{"compound": "tetragonal TaWO₄", "space_group": "P4̄2₁m", "method": "r²SCAN", "volume [Å³/atom]": 11.5}
{"compound": "RbMnTe2", "space_group": "I-4m2", "method": "AM05", "net magnetic moment [μB/atom]": 1.00}
{"compound": "hexagonal NbSi₂(0001)", "system": "6.6 Å thick film", "method": "DFT-LDA", "remark": "doubtful: it includes the strain energy of another functional's geometry", "surface energy [J/m2]": 2.61}
{"compound": "hexagonal TiO(112̄0)", "space_group": "P6̄m2", "system": "7.0 Å thick film", "method": "PBEsol+U", "remark": "doubtful: it includes the strain energy of another functional's geometry", "surface energy [J/m2]": 2.38}
{"compound": "ferroelectric LiNbO₃", "space_group": "R3c", "lab value": "density 4.64 g/cm³ (trigonal, X-ray density), a = 5.148, c = 13.863 Å (single crystal, congruent composition)", "method": "GGA-PBE", "density [g/cm³]": 4.506, "mean distance to the nearest neighbour [Å]": 1.924, "lattice constant a [Å]": 5.190, "lattice constant c [Å]": 14.02, "mean distance from Nb to its 6 nearest neighbours [Å]": 2.022}
{"compound": "tetragonal CdF₂", "space_group": "I4/mmm", "system": "at a (001) biaxial strain of -1.2%", "lab value": "unstrained CdF2 (Fm-3m): band gap 8.0 eV (approximate value)", "method": "PBE+D4", "computed widest gap near the Fermi level [eV]": 3.105, "computed gap between filled and empty levels [eV]": 3.105}
{"compound": "TiZr2SnS8", "space_group": "C2/m", "method": "GGA-PBEsol", "volume [Å³/atom]": 22.0}
{"compound": "monoclinic ordered Si₀.₅Ge₀.₅", "space_group": "Cm", "system": "arsenic dopant on a germanium site (site 3 of 6), 1 out of 18", "method": "optB86b-vdW", "remark": "doubtful: it includes the strain energy of another functional's geometry", "substitution energy [eV]": 0.32}
{"compound": "trigonal BAs", "space_group": "P3m1", "system": "freestanding sheet, thickness 1 layer", "lab value": "bulk BAs (zinc blende, F-43m): smallest direct gap 4.12 eV (300 K, spectroscopic ellipsometry)", "method": "HSE06@PBE", "computed smallest direct gap [eV]": 1.192}
{"compound": "ScFeGe", "space_group": "P31m", "lab value": "ScFeGe (hexagonal Fe2P-type, P-62m): ordered moment 0.53 μB (single crystal, for Fe, 4 K, single-crystal neutron diffraction)", "method": "GGA-PBE", "density of states within about 0.4 eV of the Fermi level [states/eV per atom]": 0.944, "spin polarisation near the Fermi level [%]": -43.86, "largest spin moment on one atom [μB]": 1.978}
{"compound": "tetragonal Zr₂Au(100)", "space_group": "I4/mmm", "system": "5.0 Å thick film", "method": "r²SCAN", "density of states within about 0.2 eV of the Fermi level [states/eV per atom]": 1.300}
{"compound": "hexagonal PdSe(101̄0)", "space_group": "P6₃/mmc", "system": "9.9 Å thick film", "method": "PW91", "work function [eV]": 5.19}
{"compound": "trigonal NbSnSe₄", "space_group": "P3̄m1", "system": "neutral tin monovacancy, 24-atom simulation cell, with respect to the elemental phases", "method": "DFT-LDA", "formation energy [eV]": 3.39}
{"compound": "hexagonal LaCl3", "space_group": "P63/m", "system": "neutral Cl vacancy, 24-atom cell", "method": "GGA-PBE", "net spin moment of the cell [μB]": 0.994, "largest spin moment on one atom [μB]": 0.158}
{"compound": "monoclinic Al₄B₂O", "space_group": "Cm", "method": "MACE-MPA-0 (machine-learned potential)", "bulk modulus [GPa]": 77}
{"compound": "M'-YTaO₄", "system": "nitrogen dopant on an oxygen site (3-fold site), 6.25% N doping", "method": "DFT-LDA", "net spin moment of the cell [μB]": 1, "largest spin moment on one atom [μB]": 0.637}
{"compound": "monoclinic MoGeSi", "space_group": "C2/m", "method": "MACE-MPA-0 (machine-learned potential)", "formation energy [eV/atom]": -0.31}
{"compound": "hexagonal WSeTe", "space_group": "P6₃mc", "system": "freestanding sheet, number of layers: 4", "method": "PET-OMAD-S+D3(BJ) (machine-learned potential)", "cleavage energy [J/m2]": 1.07}
{"compound": "tetragonal Fe₂CoNi", "space_group": "P4/mmm", "method": "GGA-PBE", "remark": "doubtful: it includes the strain energy of another functional's geometry", "formation energy [eV/atom]": 0.01}
{"compound": "monoclinic ordered Sn₀.₅Ge₀.₅Se₂", "space_group": "P2/m", "method": "DFT-LDA", "remark": "doubtful", "density of states within about 0.2 eV of the Fermi level [states/eV per atom]": 0.171}
{"compound": "Al4AsP3", "space_group": "P-43m", "method": "DFT-LDA", "mean electron effective mass [m_e]": 0.30}
{"compound": "orthorhombic WMo₂(001)", "space_group": "Cmcm", "system": "4.4 Å thick film", "method": "GGA-PBEsol", "mean distance to the nearest neighbour [Å]": 2.552, "distance between the film's outermost nuclei [Å]": 2.104, "shortest distance between two atoms [Å]": 2.542}
{"compound": "α-quartz SiO₂(0001)", "space_group": "P3₂21", "system": "9.1 Å thick film", "lab value": "SiO2 (quartz, P3121): mean surface energy 0.78 J/m² (powder)", "method": "PBEsol+D3(BJ)", "remark": "doubtful: it includes the strain energy of another functional's geometry", "surface energy [J/m2]": 2.45}
{"compound": "trigonal Cd₂HgS₂Te(112̄0)", "space_group": "P3m1", "system": "8.6 Å thick film", "method": "GGA-PBEsol", "electron affinity [eV]": 4.27}
{"compound": "monoclinic Y₂TaNbO₈", "space_group": "P2", "method": "MACE-MPA-0 (machine-learned potential)", "volume [Å³/atom]": 12.7}
{"compound": "rhombohedral GeSb₂Se₄", "space_group": "R3m", "system": "freestanding sheet, thickness 1 layer", "method": "HSE", "remark": "doubtful", "ionization energy [eV]": 5.00}
{"compound": "monoclinic CoAg₂Cu", "space_group": "C2/m", "method": "GGA-PBEsol", "lowest optical phonon at the zone centre (negative if imaginary) [cm⁻¹]": 101.6}
{"compound": "cubic Pt₃In₇", "space_group": "Im3̄m", "system": "neutral indium monovacancy (7-fold site), In-rich limit, 40-atom supercell", "method": "GGA-PBEsol", "formation energy [eV]": 1.75}
{"compound": "tetragonal SrCo₂Ge₂(101)", "space_group": "I4/mmm", "system": "7.5 Å thick film", "method": "GGA-PBEsol", "surface energy [J/m2]": 1.33}
{"compound": "Mg5ZnO6", "system": "(100) film, about 13 Å thick, with Cu for the outermost Mg", "method": "WC", "density of states within about 0.2 eV of the Fermi level [states/eV per atom]": 0.395}
{"compound": "hexagonal ordered Al₀.₇₅Ga₀.₂₅N", "space_group": "P6₃mc", "method": "GGA-PBEsol", "volume [Å³/atom]": 10.7}
{"compound": "SnC", "system": "freestanding sheet", "method": "PBE+D3(BJ)", "electron affinity [eV]": 3.60}